| Compound | Space group | System | measured | Method | Remark | Average volume per atom [Å^3/atom] |
|---|---|---|---|---|---|---|
| ordered Hf0.6Zr0.4N | R-3m, No. 166 | at 8 GPa | - | r²SCAN | - | 11.4 |
| cuprite (Cu2O) | - | -3% uniaxial deformation along [111] | unstrained Cu2O (Pn-3m): volume 12.96 Å³/atom (diffraction) | rigid-ion Morse (force field) | - | 12.9 |
| ScTaNO | P-6m2 | - | - | PBEsol | - | 10.7 |
| W3Cr2Si3 (tungsten chromium silicide) | Cmcm, No. 63 | - | - | PBE | - | 13.7 |
| HfSSe3Ta | P3m1, No. 156 | - | - | rev-vdW-DF2 | - | 22.6 |
| CaCl2 (calcium chloride) | Fm-3m, No. 225 | - | CaCl2 (Pnnm): volume 28.09 Å³/atom (diffraction) | PBE | - | 25.6 |
| MgCl2 (magnesium chloride) | P63/mmc, No. 194 | - | MgCl2 (P-3m1): volume 22.68 Å³/atom (diffraction) | PBEsol | - | 25.6 |
| MgCdSn2O6 (magnesium cadmium tin oxide) | R3, No. 146 | +1% equibiaxial strain in (0001) | - | PBE | - | 12.7 |
| MgPbZn3S5 (magnesium lead zinc sulfide) | R3m, No. 160 | - | - | LDA | - | 21.6 |
| ZrTiO4 | I-4m2 | - | - | LDA | - | 12.5 |
| HfSnS4 | P3m1 | +2% biaxial strain in the (0001) plane | - | PET-OMat-S+D3(BJ) (machine-learned potential) | - | 22.9 |
| VSnS4 | Cmmm | at 2 GPa | - | SevenNet-0 (machine-learned potential) | - | 20.5 |
| MgCd2Se3 (magnesium cadmium selenide) | P21, No. 4 | +0.5% uniaxial deformation along [010] | - | PBEsol | doubtful: it relaxed to a cell whose proportions differ from the given one's by over 8% | 27.5 |
| magnesite (CMgO3) | - | - | volume 9.29 Å³/atom (diffraction) | r²SCAN | - | 9.3 |
| AuCuSn2 intermetallic | P-6m2, No. 187 | +1.6% equibiaxial strain in (0001) | - | MACE-MPA-0 (machine-learned potential) | - | 22.0 |
| Fe2Pt2PdNi intermetallic | Cm, No. 8 | +2.4% uniaxial deformation along [100] | - | EAM (force field) | - | 12.9 |